First-principles data

Formula & Symmetry & Case & Method & Remark & Result & measured \\
\hline
beta-Cr$_2$N & - & - & MACE-MPA-0 (machine-learned potential) & - & mean atomic volume 9.3 Å³ per atom & volume 9.97 Å³/atom (diffraction) \\
TaSiP & P4/nmm, #129 & (100) surface plane, 8.5-Å-thick slab & DFT-HSE06 & - & work function 4.74 eV & - \\
Cu$_3$TaSSe$_3$ & R3m, #160 & - & DFT-HSE06 & - & orientationally averaged effective hole mass (harmonic average) 0.586 m_e & - \\
Ca$_2$Ta$_2$O$_7$ & Fd$\bar{3}$m, #227 & C$_{O}$ center (next to 4 Ca), 1 of 28 replaced & DFT-r2SCAN & doubtful: two programs disagree under PBEsol & maximum local spin moment 1.328 Bohr magnetons & - \\
Ga$_4$SiO$_8$ & C2/m, #12 & (001) surface plane, 15.1-Å-thick slab & HISS & - & E$_{vac}$ − E$_{VBM}$ 8.45 eV & - \\
TiSbSe$_4$ & C2/m, #12 & 2D sheet, layer count 2 & r2SCAN+D3(BJ) & - & density of states N(E) averaged over approximately E$_F$ ± 0.2 eV 0.348 states/eV per atom & - \\
BaAg$_2$SnS$_2$Se$_2$ & C2, #5 & - & PET-OMat-S+D3(BJ) (machine-learned potential) & - & B$_0$ 38 GPa & - \\
NbPd & P4/mmm, #123 & (110) surface plane, 9.8-Å-thick slab & DFT-r2SCAN & - & calculated E$_{gap}$ 0.00 eV & - \\
ZrNb$_5$N$_6$ & R32, #155 & neutral O$_{i}$ center, 48-atom cell, chemical potentials of the pure elements & MACE-MPA-0 (machine-learned potential) & - & defect formation enthalpy ΔH$_f$ 1.03 eV & - \\
Sn$_2$PtS$_6$ & C2/m, #12 & - & HSE06+D3 & doubtful & orientationally averaged effective hole mass (harmonic average) 1.102 m_e & - \\
TiMo3N4 & P63/mmc & - & SevenNet-l3i5 (machine-learned potential) & - & B$_0$ 319 GPa & - \\
Ag2GeSSe2 & Cmc21 & (010) surface, 10.7 Å film & r2SCAN+rVV10 & - & electron affinity 4.60 eV & - \\